{"compound": "zinc-blende AlAs", "space_group": "F-43m", "system": "+2.4% uniaxial strain along [001]", "method": "LDA", "lowest zone-center optical phonon frequency (negative if imaginary) [cm⁻¹]": 355.0, "one-third of the trace of the high-frequency dielectric tensor": 9.625, "n_∞ (orientational average)": 3.103, "lab value": "unstrained AlAs (sphalerite, F-43m): electronic permittivity 8.16 (extrapolated to high frequency); unstrained AlAs (zincblende, F-43m): refractive index 3.3 (at 500 nm)"}
{"compound": "Ti4Si3Ge", "space_group": "P2/m, monoclinic", "method": "PBE", "remark": "without LO-TO splitting", "top zone-centre optical mode [cm⁻¹]": 379}
{"compound": "Sr2ZrO4", "space_group": "Pbam, orthorhombic", "method": "PBE", "CBM effective mass [m_e]": 0.72}
{"compound": "Sr2HfTiO6", "space_group": "P4/mmm, tetragonal", "system": "at 12 gigapascals", "method": "PBE", "cell volume per atom [Å³/atom]": 12}
{"compound": "barium titanium oxide", "space_group": "Amm2, orthorhombic", "method": "PBE", "a-axis lattice constant [Å]": 3.982, "b-axis length [Å]": 5.808, "c lattice constant [Å]": 5.859, "density [g/cm^3]": 5.715, "mean NN distance [Å]": 2.069, "lab value": "a = 3.99, b = 5.669, c = 5.682 Å (diffraction, on the paper's own axes); BaTiO3 (P4mm): density 6.02 g/cm³ (300 K)"}
{"compound": "copper iron tin sulfide", "space_group": "I-42m, tetragonal", "system": "uniaxial [110] strain of +1.5%", "method": "PBE", "net spin moment [μ_B/atom]": 0.5}
{"compound": "barium orthostannate", "space_group": "Pnma, orthorhombic", "method": "r2SCAN", "CBM effective mass [m_e]": 0.43}
{"compound": "manganese dibromide", "space_group": "C2/m, monoclinic", "system": "shear strain of +4.5% between the [010] and [001] directions", "method": "rev-vdW-DF2", "largest single-site spin moment (m_max) [Bohr magnetons]": 4.368, "ΔE vs. the undeformed cell [meV/atom]": 1.038, "shear stress [GPa]": 0.281, "lab value": "unstrained MnBr2 (CdI2 type, P-3m1): ordered moment 5 μB (for Mn)"}
{"compound": "RuPdSi4", "space_group": "R-3m, rhombohedral", "system": "+1% biaxial strain parallel to (0001)", "method": "PBE", "N(E) within ~0.4 eV of E_F [states/eV per atom]": 0.363, "ΔE vs. the undeformed cell [meV/atom]": 1.368, "mean in-plane stress σ_∥ (positive = tensile) [GPa]": 1.022}
{"compound": "NiFe", "space_group": "C2/m", "system": "-1.5% biaxial strain in the (001) plane", "method": "PBEsol", "N(E) within ~0.2 eV of E_F [states/eV per atom]": 0.916, "mean magnitude of the group velocity on the Fermi surface [10⁵ m/s]": 2.918, "spin polarisation near the Fermi level [%]": -47.63, "largest single-site spin moment (m_max) [Bohr magnetons]": 2.491, "mean in-plane stress σ_∥ (positive = tensile) [GPa]": -5.327, "lab value": "unstrained Fe0.5Ni0.5 (alloy, Fm-3m): ordered moment 2.6 μB (for Fe, neutron diffraction and magnetometry)"}
{"compound": "AgCu2Al3", "space_group": "P4/mmm", "method": "PBEsol", "density [g/cm^3]": 6.204, "mean NN distance [Å]": 2.615, "a-axis lattice constant [Å]": 2.860, "c lattice constant [Å]": 10.34, "⟨d⟩ from the Ag site to its 8 NNs [Å]": 2.834}
{"compound": "TiSiO4", "space_group": "P2", "method": "r2SCAN+rVV10", "CBM effective mass [m_e]": 1.76}
{"compound": "scandium(III) oxide", "space_group": "Pbcn, orthorhombic", "method": "PBEsol", "shear modulus (VRH average) [GPa]": 89.10, "Young's modulus (Voigt–Reuss–Hill average) [GPa]": 231.3, "lab value": "Sc2O3 (Ia-3): shear modulus 90.52 GPa (sonic resonance); Sc2O3 (cubic, Ia-3): Young's modulus 200 GPa"}
{"compound": "Al2AsSb", "space_group": "R3m", "system": "+4.5% shear strain between [1-100] and [0001]", "method": "PBE+D3(BJ)", "lowest zone-center optical phonon frequency (negative if imaginary) [cm⁻¹]": 57.01}
{"compound": "Ba2TiSnO6", "space_group": "P4/mmm, tetragonal", "method": "HSEsol", "calculated E_g (direct) [eV]": 3.405}
{"compound": "Y3Ru", "space_group": "Pnma, orthorhombic", "system": "-1% biaxial strain parallel to (001)", "method": "PBEsol", "a-axis lattice constant [Å]": 7.156, "b-axis length [Å]": 8.979, "c lattice constant [Å]": 6.311, "density [g/cm^3]": 6.024, "mean NN distance [Å]": 2.740, "min. Y–1NN distance [Å]": 2.679, "lab value": "Y3Ru (Pnma): a = 7.325, b = 9.256, c = 6.337 Å (single crystal, single-crystal X-ray diffraction, on the paper's own axes)"}
{"compound": "Mg2AsI", "space_group": "R3m, rhombohedral", "system": "+3% (0001) biaxial strain, out-of-plane dimension fixed", "method": "PET-OMAD-S (machine-learned potential)", "ΔE vs. the undeformed cell [meV/atom]": 13.76, "mean in-plane stress σ_∥ (positive = tensile) [GPa]": 2.219}
{"compound": "Pb2HfSnO6", "space_group": "P4/mmm", "method": "LDA", "cell volume per atom [Å³/atom]": 13}
{"compound": "GaB3N2P2", "space_group": "Pmm2, orthorhombic", "system": "keeping the GaB3N2As2 lattice", "method": "rVV10", "mean NN distance [Å]": 1.658, "first-shell ⟨d⟩ at the P site [Å]": 1.954}
{"compound": "anatase titania", "method": "PBE", "remark": "without LO-TO splitting", "top zone-centre optical mode [cm⁻¹]": 601, "lab value": "highest zone-centre phonon 639 cm⁻¹ (anatase, powder, Raman)"}
{"compound": "InMnO3", "space_group": "Pnma, orthorhombic", "method": "PBEsol", "net spin moment [μ_B/atom]": 0.8}
{"compound": "TiCoCu2", "space_group": "Pmmm, orthorhombic", "method": "RPBE", "remark": "doubtful: it includes the strain energy of another functional's geometry", "formation enthalpy [eV per atom]": 0.0}
{"compound": "rhombohedral AgBiSe2", "space_group": "R-3m", "method": "HSE06", "calculated energy gap [eV]": 0.7, "lab value": "AgBiSe2 (P-3m1): band gap 0.6 eV (at an unstated temperature)"}
{"compound": "Cu6SeS5", "space_group": "P3m1, trigonal", "system": "at 1.5 gigapascals", "method": "r2SCAN", "cell volume per atom [Å³/atom]": 17}